Computed values

DFT (r2SCAN) run on tetragonal EuAl₂H₈ (space group I4/m) finished: density = 2.02 g/cm³, energy above competing phases = 80 meV/atom, cohesive energy = 2.75 eV/atom
r2SCAN+rVV10 run on monoclinic Sr₂Mg(BO₃)₂ (space group C2/m) finished: formation energy = -3.11 eV per atom
DFT (r2SCAN) run on tetragonal BaAuGe₂Si (space group I4mm) finished: volume = 21.9 Å³ per atom
the RPA on formation and cohesion (on PBE's orbitals) run on cubic titanium carbide finished: formation energy by the RPA = -0.92 eV per atom, cohesive energy by the RPA = 6.63 eV per atom; vs expt.: formation enthalpy -43.85 kcal/mol (298 K), cohesive energy 7.07 eV per atom (NaCl-type)
DFT (r2SCAN) run on trigonal PbTiMoO₆ (space group P3) finished: magnetic moment = 0.00 μB per atom
r2SCAN+rVV10 run on orthorhombic K₂Co₂Te₂Cl (space group Cmmm) finished: magnetic moment = 0.00 μB per atom
r2SCAN+D4 run on TaSbO3 (space group P-1) finished: magnetic moment = 0.00 μB per atom
hybrid DFT (HSE06) run on orthorhombic PdCl₂ (palladium chloride) (space group Imma) finished: theoretical least direct gap = 1.71 eV
r2SCAN linear response, Monte Carlo run on tetragonal Rb₂MnCl₅ (space group P4/mmm) finished: Néel temperature by linear response = 67 K
vdW-DF-cx run on rock-salt thallium(I) bromide (space group Fm3̄m) finished: magnetic moment = 0.00 μB per atom
DFT (r2SCAN) run on RuPtBe2 (space group Fm-3m) finished: density = 11.96 g/cm³, cohesive energy = 5.42 eV/atom, states at Fermi level = 0.65 per eV per atom
DFT (r2SCAN) run on orthorhombic SrI₂ (strontium iodide) (space group Pnma) finished: volume = 43.9 Å³ per atom; vs expt.: volume 42.38 Å³/atom (diffraction)
DFT (HSE06) run on PdF2-type cobalt fluoride, start: HSE06 finished: band gap of the HSE06 run from which G0W0 starts = 5.02 eV
HSEsol run on cubic Ba₂SbBr (space group Fm3̄m) finished: formation energy = -1.68 eV per atom
r2SCAN+U run on monoclinic FeRe₂O₈ (iron(II) perrhenate) (space group C2/m) finished: volume = 16.4 Å³ per atom
r2SCAN+rVV10 run on Bi4O5Te (space group C2/m) finished: volume = 19.2 Å³ per atom
DFT (PBE) run on TbPdIn (space group P-62m) finished: formation energy = -0.82 eV per atom
DFT (r2SCAN) run on tetragonal PtIn₂Te₄ (space group I4/m) finished: volume = 33.5 Å³ per atom
r2SCAN+D4 run on SF2 (space group C2) finished: density = 2.13 g/cm³
PBEsol+DMFT at 600 K, paramagnetic run on hexagonal NiO (nickel(II) oxide) (space group P6₃/mmc), double counting: following, kelvin: 600 finished: paramagnet's gap by DMFT = 4.2 eV, paramagnet's largest lasting local moment along one axis by DMFT = 1.9 μB, largest instantaneous local moment along one axis by DMFT = 1.91 μB; vs expt.: NiO (rock-salt): band gap 4.0 eV (approximate)
the learned potential PET-MAD, at its own relaxed structure and not DFT's run on monoclinic ThP₂O₆F₂ (space group P2₁/c) finished: volume in a learned potential, at its own relaxed structure = 14.30 Å³ per atom, formation energy in a learned potential, at its own relaxed structures = -3.071 eV per atom, energy above rivals in a learned potential, at its own relaxed structures = 36 meV per atom
DFT (r2SCAN) run on ScCoC2 (space group Amm2) finished: theoretical band gap = 0.00 eV
r2SCAN+U run on triclinic Zn₂Ni₃F₁₅ (space group P1) finished: formation energy = -1.90 eV per atom
DD-RSH-CAM with spin-orbit coupling run on tetragonal RaSr₂SeBr₄ (space group I4/mcm) finished: theoretical band gap = 4.70 eV
DFT (r2SCAN) run on cubic Li₁₂Mg₁₇ (space group I4̄3m) finished: magnetic moment = 0.00 μB per atom
r2SCAN+D4 run on rhombohedral LiYBr (space group R3̄m) finished: formation energy = -0.96 eV per atom
DFT (r2SCAN) run on orthorhombic CsRbMgBr₂Cl₂ (space group Pnma) finished: density = 3.20 g/cm³, energy above competing phases = 28 meV/atom, cohesive energy = 3.28 eV/atom
DFT (r2SCAN) run on hexagonal BaAlBO₄ (space group P6₃) finished: density = 4.46 g/cm³, energy above competing phases = 29 meV/atom, cohesive energy = 6.40 eV/atom
r2SCAN+U run on trigonal NaNiMoF₆ (space group P3̄1c) (remark: the magnetic order is undecided) finished: magnetic moment = 0.56 μB per atom
DFT (r2SCAN) run on Lu12Ni5Ga2 (space group Imm2) finished: density = 10.07 g/cm³, energy above competing phases = 48 meV/atom, cohesive energy = 4.63 eV/atom, states at Fermi level = 0.60 per eV per atom
r2SCAN+rVV10 run on tetragonal Hg₃CdSe₄ (space group I4̄2m) finished: magnetic moment = 0.00 μB per atom
r2SCAN+rVV10 run on monoclinic Al₃AsO₆ (space group P2₁/m) finished: shear modulus = 90 GPa, Young's modulus = 222 GPa